Formula & Symmetry & Case & Functional & Remark & Result & experiment \\
\hline
orthorhombic ordered In0.875Al0.125Sb & Pmm2, #25 & -4.5% uniaxial strain along [001], other dimensions held & r2SCAN & - & calculated E_gap 0.0 eV & - \\
trigonal Sr3RuFe2O9 & P-3m1, #164 & +1% biaxial strain in the (11-20) plane & PBEsol & - & electronic density of states near the Fermi level (within about 0.4 eV) 0.392 states/eV per atom; spin polarization near the Fermi level 24.55 %; largest single-site spin moment (m_max) 2.809 μ_B; strain energy 2.069 meV/atom; mean biaxial stress (tension positive) 3.077 GPa & - \\
trigonal Mg2GeS4 & P-3m1, #164 & - & PBEsol & - & θD from elastic constants 366.5 K & - \\
Mn2GeI6 & P-31m & - & PBEsol+SOC & - & net magnetization 1.1 Bohr magnetons per atom & - \\
trigonal Fe3CoPdMn & P3m1, #156 & at 5 GPa & HSE06 & - & electronic density of states near the Fermi level (within about 0.2 eV) 0.525 states/eV per atom; spin polarization near the Fermi level -54.05 %; largest single-site spin moment (m_max) 4.020 μ_B & - \\
Nb5CoZn4 & P4/mmm & - & PBEsol & without LO-TO splitting & top zone-centre optical mode 250 cm^-1 & - \\
trigonal Cs2TeO3 & P321, #150 & - & r2SCAN & - & cell volume per atom 27 A^3/atom & - \\
Ca2VO4 & Pbam & spins ferromagnetic & r2SCAN & - & cell parameter a 5.672 Å; b 9.242 Å; unit-cell edge length c 3.196 Å; density 3.868 g/cm^3; ⟨dNN⟩ 2.045 Å & - \\
monoclinic Pu & P2_1/m, #11 & - & OFR2 & doubtful & electronic density of states near the Fermi level (within about 0.4 eV) 2.313 states/eV per atom; spin polarization near the Fermi level 2.41 %; largest single-site spin moment (m_max) 2.983 μ_B & - \\
urea (CH4N2O) & - & at 3 GPa & LDA & - & cell volume per atom 7 A^3/atom & CH4N2O (P-421m) at ambient pressure: volume = 9.11 Å³/atom (293 K, diffraction) \\
hexagonal KSrSiO3F & P-6m2, #187 & - & LDA & - & lowest optical phonon frequency at Γ (imaginary shown as negative) -89.33 cm^-1 & - \\
triclinic C5H6N2O5 & P-1, #2 & at 2 GPa & rVV10 & - & cell volume per atom 8 A^3/atom & C5H6N2O5 (P-1) at ambient pressure: volume = 9.51 Å³/atom (298 K, diffraction) \\
cubic Cr3Fe & Pm-3n, #223 & - & PET-OMat-S (machine-learned potential) & - & bulk modulus B0 224 GPa & - \\
tetragonal BaSe2Te & P-42_1m, #113 & - & r2SCAN & - & cell volume per atom 30 A^3/atom & - \\
SbB4P5 & R3m & - & r2SCAN & - & density 3.750 g/cm^3; ⟨dNN⟩ 2.014 Å; cell parameter a 3.189 Å; unit-cell edge length c 48.24 Å; ⟨dNN⟩ (Sb site, 4-fold coordination) 3.042 Å & - \\
monoclinic C13H10N4Se5 & C2, #5 & - & r2SCAN+D3(BJ) & doubtful: the cells may differ in a second way, such as a distortion that only some of them made, so their differences needn't come from the stated change & cell volume per atom 12 A^3/atom & - \\
2H-VS2 & P6_3/mmc, #194 & - & rev-vdW-DF2 & - & bulk modulus B0 51 GPa & - \\
Al4NAs3 & Pmm2 & - & r2SCAN & - & density 3.789 g/cm^3; ⟨dNN⟩ 2.185 Å; cell parameter a 3.777 Å; b 7.675 Å; unit-cell edge length c 5.241 Å & - \\
ScMoN2 & R-3m & - & PET-OMAD-S (machine-learned potential) & - & bulk modulus B0 276 GPa & - \\
anti-K2NiF4-type Ca4Bi2O & - & +4.5% biaxial strain in the (100) plane & r2SCAN & - & average electron effective mass 0.25 m_0 & - \\
15R-SiC & - & +1.6% uniaxial strain along [1-100], other dimensions held & PBEsol & - & calculated E_gap 1.7 eV & unstrained SiC (15R, R3m): band gap = 2.95 eV (300 K, exciton energy gap, binding energy not added) \\
tetragonal Rb2AgHoF6 & P4/mmm, #123 & - & HSE06 & - & largest single-site spin moment (m_max) 3.929 μ_B & - \\
CrBi4Te7 & C2/m & +1.6% biaxial strain in the (010) plane & HSE06 & - & electronic density of states near the Fermi level (within about 0.4 eV) 0.105 states/eV per atom; spin polarization near the Fermi level 51.46 %; largest single-site spin moment (m_max) 3.781 μ_B & - \\
InAlWSe6 & P-31c & - & PET-MAD-S 1.6 (machine-learned potential) & - & C44 20.25 GPa; Hill-averaged Poisson ratio 0.326; vL (polycrystal) 4.020 km/s; polycrystalline transverse sound velocity 2.043 km/s; θD from elastic constants 238.7 K & - \\
Ag3Ga2 & P-3m1 & - & PET-MAD-S 1.6 (machine-learned potential) & - & formation energy per atom 0.1 eV atom⁻¹ & - \\
Ga3AlO6 & Cmc21 & - & MACE-MPA-0 (machine-learned potential) & - & cell volume per atom 11 A^3/atom & - \\
orthorhombic V2MoO8 & Cmm2, #35 & -1.5% uniaxial strain along [100] & r2SCAN & - & cell parameter a 3.600 Å; b 19.30 Å; unit-cell edge length c 4.110 Å; density 3.789 g/cm^3; ⟨dNN⟩ 1.723 Å; minimum first-shell coordination distance d_min of Mo 1.698 Å & V2MoO8 (Cmm2): a = 3.62, b = 19.4, c = 4.13 Å (diffraction, on the paper's own axes) \\
Zr2N2O & I4/mmm & - & LDA & - & cell volume per atom 17 A^3/atom & - \\
trigonal CsHgSbCl6 & P312, #149 & - & TASK & - & calculated Eg^dir 3.224 eV & - \\
orthorhombic BeAg2GeSe4 & Aem2, #39 & - & MS-PBEl & doubtful: it includes the strain energy of another functional's geometry & formation energy per atom -0.2 eV atom⁻¹ & - \\
Nb10Mo & C2/m & at 2 GPa & r2SCAN & - & cell volume per atom 18 A^3/atom & - \\
Sb2SO6 & Ccce & on the lattice of Sb2SeO6 & SCAN & - & strong-absorption edge at α = 10 × 10⁴ cm⁻¹ 3.229 eV; reflectivity at 589 nm 18.72 %; optical constant n at 589 nm 2.525; extinction coefficient k at 589 nm 0.000; optical constant n at 193 nm 2.010; extinction coefficient k at 193 nm 1.783 & - \\